revPBE+D3(BJ) predicts that rhombohedral silver bismuth selenide [R-3m] has a volume of 23.6 Å³/atom. In the lab, AgBiSe2 (R-3m) shows a volume of 24.77 Å³/atom (diffraction). DFT (PBEsol) gives sphalerite zinc(II) selenide a volume of 22.3 Å³/atom. In experiments on it, the volume is 22.55 Å³/atom (diffraction). AM05 predicts that orthorhombic rubidium nickel telluride Rb2NiTe2 [Immm] (+2% [010] uniaxial strain) has a volume of 33.9 Å³/atom. PBE+U predicts that tetragonal rubidium potassium nickel oxide Rb4K2Ni2O5 [P4_2/mnm] has a volume of 21.9 Å³/atom. DFT (PBE) gives monoclinic iridium platinum silicide IrPtSi2 [P2_1/m] (biaxially strained by +1% in the (010) plane) a volume of 15.1 Å³/atom. DFT (PBE) gives hexagonal niobium tungsten silicide NbWSi [P-62m] a volume of 15.6 Å³/atom. DFT-LDA predicts that monoclinic Rh2NiCu intermetallic [Cm] (+1.5% [100] uniaxial strain) has a volume of 12.1 Å³/atom. RPBE predicts that tetragonal ZrTi2N2O [I4mm] (biaxially strained by +0.5% in the (100) plane) has a volume of 11.0 Å³/atom. DFT (r2SCAN) gives cubic lead aluminum bismuth oxide Pb2AlBiO6 [Fm-3m] (at 8 GPa) a volume of 12.2 Å³/atom. DFT (PBEsol) gives rhombohedral scandium bismuth iron oxide ScBi2FeO6 [R3] (-1.2% [0001] uniaxial strain) a volume of 12.8 Å³/atom. PET-OMat-S (machine-learned potential) predicts that orthorhombic GeSi2O6 [C222] has a volume of 14.9 Å³/atom. GFN1-xTB (tight binding) gives wurtzite gallium(III) nitride [P6_3mc] (+1% [1-100] uniaxial strain) a volume of 13.0 Å³/atom. Measurements on unstrained GaN (P63mc) find a volume of 11.52 Å³/atom (diffraction). DFT (PBE) gives monoclinic hafnium tantalum carbide HfTaC2 [C2/m] (ordered, space group P4/mmm) a volume of 11.8 Å³/atom. PBE+D3(BJ) gives WTaS2Se2 [P-6m2] a volume of 19.3 Å³/atom. DFT (PBEsol) predicts that monoclinic cobalt nickel silicide CoNi3Si8 [C2/m] has a volume of 12.8 Å³/atom. PET-OMat-S (machine-learned potential) predicts that monoclinic CrPdOSe [Pm] (-1.5% [100] uniaxial strain) (remark: doubtful: it relaxed to a cell whose proportions differ from the given one's by over 8%) has a volume of 15.9 Å³/atom. rev-vdW-DF2 gives h-boron nitride (biaxially strained by +1% in the (0001) plane) a volume of 9.1 Å³/atom. When unstrained BN (P63/mmc) is measured, the volume is 9.04 Å³/atom (diffraction). MACE-MPA-0 (machine-learned potential) predicts that trigonal In6P5As [P3m1] has a volume of 27.2 Å³/atom. DFT (PBE) predicts that tetragonal ReCuZnAl intermetallic [P4mm] (at 8 GPa) has a volume of 13.3 Å³/atom. r2SCAN+rVV10 gives monoclinic MoW3 intermetallic [P2/m] a volume of 15.7 Å³/atom. PET-MAD-S 1.6 (machine-learned potential) predicts that PtCu2 [C2/m] (+1% biaxial strain in the (001) plane) has a volume of 13.1 Å³/atom. r2SCAN+D3(BJ) gives Zn6As3BrCl2 [P31m] a volume of 23.9 Å³/atom. DFT (PBEsol) predicts that hexagonal silver arsenide (Ag3As) [P6_3cm] (biaxially strained by +3% in the (0001) plane) has a volume of 18.3 Å³/atom. DFT (PBEsol) gives LiAg2Sn [Pm-3m] a volume of 17.6 Å³/atom. In the lab, LiAg2Sn (Fm-3m) shows a volume of 17.90 Å³/atom (293 K, diffraction). MACE-MPA-0 (machine-learned potential) gives orthorhombic titanium orthosilicate (TiSiO4) [Cmmm] (+1% [001] uniaxial strain) a volume of 9.3 Å³/atom. rev-vdW-DF2 predicts that trigonal Ge5S4Se6 [P-3m1] has a volume of 21.7 Å³/atom. PBE+D3 predicts that rhombohedral K4Cl3Br [R-3m] (biaxially strained by +3% in the (0001) plane) has a volume of 35.0 Å³/atom. DFT (PBE) gives tetragonal strontium magnesium tungstate (Sr2MgWO6) [I4/m] a volume of 12.8 Å³/atom. DFT (PBEsol) gives rhombohedral Y2TeSe [R-3m] a volume of 25.6 Å³/atom. DFT (PBEsol) gives cubic lithium zinc nitride (LiZnN) [F-43m] (biaxially strained by +0.8% in the (110) plane) a volume of 9.7 Å³/atom. When unstrained LiZnN (F-43m) is measured, the volume is 9.67 Å³/atom (diffraction). DFT (PBE) gives Nb5MoC3B3 [P3m1] (at 7.5 GPa) a volume of 11.2 Å³/atom. DFT-LDA predicts that orthorhombic iron(II) disulfide (+0.8% [001] uniaxial strain) has a volume of 12.9 Å³/atom. When unstrained FeS2 (Pnnm) is measured, the volume is 13.61 Å³/atom (diffraction).